Simulation summary

* lithium zinc iodide Li2ZnI4 [I-42m]: r²SCAN+rVV10 mean refractive index change per unit pressure 58.69 10⁻³ per GPa, highest photoelastic stress coefficient 32.1 per TPa, max. AOFM for longitudinal acoustic waves 75.44 10⁻¹⁵ s³/kg, largest Brillouin scattering figure of merit n⁷p²/ρv 601 10⁻⁹ m² s/kg
* cubic SnBaO3: r²SCAN with independent particles and G0W0's gap, where absorption reaches 1 per μm (remark: by direct transitions alone, 0.47 eV above the indirect gap) photon energy at α = 1 × 10⁴ cm⁻¹ 3.44 eV
* Zn2BO4H [P21]: DFT-HSE06 computed bandgap energy 5.0 eV [experiment: band gap = 5.33 eV (powder, 295 K, diffuse reflectance)]
* cesium gold sulfide CsAu3S2 [P-3m1]: DFT-HSE06 computed direct gap Eg^dir 2.70 eV
* barium ytterbium niobium oxide Ba2YbNbO6 [Fm-3m]: DFT-r2SCAN largest local moment 0.94 μB
* LiNbO3-type SnZnO3: DFT-r2SCAN formation energy -1.7 eV atom⁻¹
* Zn2Ba2As2O [P-4m2]: r²SCAN with independent particles and r²SCAN's gap, where absorption reaches 1 per μm (remark: by direct transitions alone, 0.13 eV above the indirect gap) photon energy at α = 1 × 10⁴ cm⁻¹ 0.56 eV
* Sc2O2S [P-3m1], temperature: 300, carriers: holes, doping: 19: DFT-r2SCAN DP constant for holes 4.6 eV, ε∞ (AMSET input) 5.8, static dielectric constant εs (AMSET input) 17.9, effective polar optical phonon energy ħω_po 65 meV, longitudinal elastic constant supplied to AMSET 256 GPa
* thallium iodide TlI3 [C2/m]: DFT-HSE06 computed direct gap Eg^dir 1.61 eV
* La3HfSb5 [P63/mcm]: a learned potential, Reuss's bound at 300 K, on a structure that the potential relaxed and DFT didn't KR (300 K, MLIP) 68.5 GPa
* barium bismuth nitride BaBiN [Pmmn]: r²SCAN+rVV10 net spin moment 0.0 μ_B/atom
* potassium tin antimonide KSnSb [P63mc]: an independent-particle absorption spectrum (r²SCAN+rVV10, shifted to HSE06's gap) optical birefringence at 589 nm 1.423, 589 nm refractive index 4.41, computed absorption onset offset E_onset − Eg 0.57 eV